LDA predicts that LiZrRuSb (F-43m) has a volume per atom of 15.8 Å3/atom.

r²SCAN gives MoPd (#51) a volume per atom of 15.0 Å3/atom.

HSE06 predicts that YCu3Al2 (Cmmm) has a volume per atom of 16.0 Å3/atom.

MS0 gives CsLi₂Br₃ (#115) a volume per atom of 30.0 Å3/atom.

Experimentally, TiAu (Pm-3m) has a volume of 17.23 Å³/atom (diffraction). PBEsol predicts that B11 TiAu (P4/nmm) has a volume per atom of 16.4 Å3/atom.

LDA predicts that BaSrGa2Sn2 (P4mm) has a volume per atom of 28.5 Å3/atom.

HSE06 predicts that La₃Bi₂Se (#71) has a volume per atom of 33.7 Å3/atom.

PBEsol gives ordered In₀.₄Al₀.₆As₀.₈Sb₀.₂ (#8) a volume per atom of 26.0 Å3/atom.